Simulation summary

Within HSE06@PBE, the neutral V_Sn defect (site 3 of 4) in Sn4S7Se [Pm, monoclinic] (cell size N_atoms = 24) is found to have a calculated widest band gap in the vicinity of the Fermi level of 1.096 eV and a calculated gap between the highest occupied and lowest unoccupied levels of 1.096 eV.

The neutral V_Ge defect (site 4 of 4) in GeSi3 [P3m1, trigonal] (cell size N_atoms = 48) was studied in HSE06 (remark: doubtful: the moment doesn't fit the electron count, so bands are partly filled on this k-mesh), where its calculated gap between the highest occupied and lowest unoccupied levels equals 0.000 eV, its total magnetization of the cell equals 2.5 μ_B and its maximum local spin moment equals 0.181 μ_B.

The Br_Se defect (site 4 of 4) in SnSSe [Cm, monoclinic] (substitution level 1/8) was studied in PBEsol+D3 (remark: doubtful: it includes the strain energy of another functional's geometry), where its ΔE_sub equals -0.65 eV.

The (11-20) surface plane of Pb5S4Se [R-3m, rhombohedral] (4.2 Å thick film) was studied in PBEsol, where its calculated band-gap energy equals 1.70 eV.

rutile-type manganese(II) fluoride was studied in PBEsol+U, where its maximum local spin moment equals 4.682 μ_B. When MnF2 (P42/mnm) is measured, the ordered moment is 5.04 μB (for Mn, the spin part alone, by magnetic x-ray diffraction).

The (11-20) surface plane of TaNbN2 [P-6m2, hexagonal] (7.4 Å thick film) was studied in PET-OMAD-S (machine-learned potential), where its specific surface energy equals 2.95 J/m².

The (11-20) surface plane of HfSiC2 [R3m, rhombohedral] (9.9 Å thick film) was studied in PBE, where its average nearest-neighbor distance ⟨dNN⟩ equals 1.939 angstrom, its distance between the top and bottom atomic planes of the slab equals 8.646 angstrom and its shortest nearest-neighbor distance equals 1.818 angstrom.

The (010) surface of AuAlAsBr [Cc] (13.7 Å film) was studied in PBEsol, where its ionization potential (IP) equals 5.30 eV.

Within PBE, the (010) surface plane of Pb2STe [C2/m, monoclinic] (4.4 Å thick film) (remark: doubtful: it includes the strain energy of another functional's geometry) is found to have a specific surface energy of 0.13 J/m².

Zn3CdTe3Se [R3m] was studied in r2SCAN, where its hole eff. mass (directional harmonic avg.) equals 0.240 m_e and its ΔH_mix relative to Zn3CdTe4 (P-43m) and Zn3CdSe4 (P-43m) equals 15.70 meV/atom.

Within PBE, a nanosheet of Mo2WS3Te3 is found to have an average nearest-neighbor distance ⟨dNN⟩ of 2.527 angstrom, a thickness excluding van der Waals radii of 3.380 angstrom, a lattice constant a of 5.833 angstrom, a mean interatomic distance between molybdenum and its 6 nearest neighbouring atoms of 2.582 angstrom and a mean interatomic distance between tungsten and its 6 nearest neighbouring atoms of 2.580 angstrom.

The (111) surface plane of cubic rubidium selenide (13.8 Å thick film) was studied in HSE06@PBE, where its ionization potential (IP) equals 3.71 eV.

rhombohedral indium oxide was studied in PET-OMAD-S (machine-learned potential), where its atomic volume equals 12.8 Å3/atom. Measurements on it find a volume of 12.61 Å³/atom (diffraction).

SnSiO4 [I41md] was studied in PBEsol, where its hole eff. mass (directional harmonic avg.) equals 1.372 m_e, its isotropic shear modulus μ (Hill approximation) equals 94.86 GPa, its Young's modulus E in the Hill approximation equals 248.2 GPa, its elastic stiffness c11 equals 411.6 GPa, its elastic stiffness c12 equals 11.53 GPa and its elastic stiffness c13 equals 156.3 GPa.

Within PBE, MgCdHg3S5 [Imm2] is found to have a calculated minimum direct band gap of 0.398 eV.

Within LDA, the Bi_Mo defect in Chevrel-phase BaMo6S8 (doped with 8.33% bismuth) is found to have a density of states within about 0.4 eV of the Fermi energy of 0.383 states/eV per atom.

The (001) surface plane of ruthenium aluminide [P2_13, cubic] (7.1 Å thick film) was studied in PBEsol, where its work function Φ equals 4.67 eV.

The (10-10) surface of Pd2Si [P-62m] (11.1 Å film) was studied in r2SCAN (remark: doubtful: it includes the strain energy of another functional's geometry), where its specific surface energy equals 1.56 J/m².

The neutral V_Pt defect (11-fold site) in diplatinum silicide [P31m, trigonal] (Pt-rich case, periodic cell with 27 atoms) was studied in PET-MAD-S 1.6 (machine-learned potential), where its E_form equals 0.31 eV.

Within r²SCAN+rVV10, the Ga_Si defect (site 2 of 4) in Ge2Si [Pm, monoclinic] (substitution level 1/8) is found to have a calculated widest band gap in the vicinity of the Fermi level of 0.431 eV and a calculated gap between the highest occupied and lowest unoccupied levels of 0.000 eV.

Within r²SCAN+D3(BJ)-ATM, a sheet of Sn4Se5S3 [Cm] (2 layers) (remark: doubtful) is found to have a conduction band minimum below the vacuum level of 5.26 eV.

B substituting for Si (4-fold site) in Ge3Si3N8 [Imm2] (1 in 6) was studied in revTPSS (remark: doubtful: the moment doesn't fit the electron count, so bands are partly filled on this k-mesh), where its calculated widest band gap in the vicinity of the Fermi level equals 2.087 eV and its calculated gap between the highest occupied and lowest unoccupied levels equals 0.000 eV.

Zr2TiSe6 [C2/m, monoclinic] was studied in rev-vdW-DF2, where its calculated band-gap energy equals 0.00 eV.

Within r2SCAN, Fe2Ni [Immm, orthorhombic] is found to have a density of states within about 0.4 eV of the Fermi energy of 0.655 states/eV per atom, a spin polarisation near the Fermi level of -56.92 % and a maximum local spin moment of 2.854 μ_B.